GW (G0W0@r²SCAN) run on SrMgNiH4 (P213) finished: calculated smallest direct gap = 3.03 eV, VBM quasiparticle weight Z = 0.70, quasi-particle pole strength at the conduction band bottom = 0.77, calculated band-gap energy (incl. SOC) = 2.98 eV, calculated spin-orbit-corrected direct band-gap energy = 3.02 eV
r²SCAN0 run on monoclinic BiMnO3 (C2/c) finished: calculated smallest direct gap = 3.13 eV [measured: band gap 0.9 eV (monoclinic distorted perovskite, powder, soft X-ray emission and absorption)]
GW (G0W0@r²SCAN) run on SrLa3MgAlO8 (Amm2) finished: calculated smallest direct gap = 4.87 eV, calculated band-gap energy (incl. SOC) = 4.75 eV, calculated spin-orbit-corrected direct band-gap energy = 4.87 eV
G0W0@PBE run on BaCuTeF (P4/nmm), on the r2SCAN structure finished: calculated smallest direct gap = 2.09 eV [measured: band gap 2.3 eV (P4/nmm, 298 K, bulk)]
GW (G0W0@HSE06) run on AgIn2AsS2 (I-4m2) finished: calculated smallest direct gap = 1.15 eV, calculated band-gap energy (incl. SOC) = 1.13 eV, calculated spin-orbit-corrected direct band-gap energy = 1.13 eV
DFT-HSE06 run on Li2CeScSe4 (P2/m) finished: calculated smallest direct gap = 2.24 eV
G0W0@HSE06 run on ThOTe (P4/nmm), on the r2SCAN structure (remark: it relaxed far from the starting structure) finished: calculated smallest direct gap = 1.96 eV [measured: optical gap 1.45 eV (at an unstated temperature, by optical absorption, on a single crystal)]
DFT-HSE06 run on Sr2YbReO6 (Fm-3m) finished: calculated smallest direct gap = 1.05 eV
G0W0@HSE06 run on marcasite-type RuSb2, on the r2SCAN structure finished: calculated smallest direct gap = 0.91 eV [measured: smallest direct gap 0.79 eV (orthorhombic marcasite-type, single crystal, along c, infrared reflectivity)]
GW (G0W0@r²SCAN) run on CaTi2O5 (Pbam) finished: calculated smallest direct gap = 4.52 eV
GW (G0W0@r²SCAN) run on wurtz-stannite Cu2CdSiSe4 finished: calculated smallest direct gap = 1.61 eV, calculated band-gap energy (incl. SOC) = 1.59 eV, calculated spin-orbit-corrected direct band-gap energy = 1.59 eV
DFT-r2SCAN run on RbOsV2O8 (P-1) finished: calculated smallest direct gap = 0.88 eV, calculated band-gap energy (incl. SOC) = 0.75 eV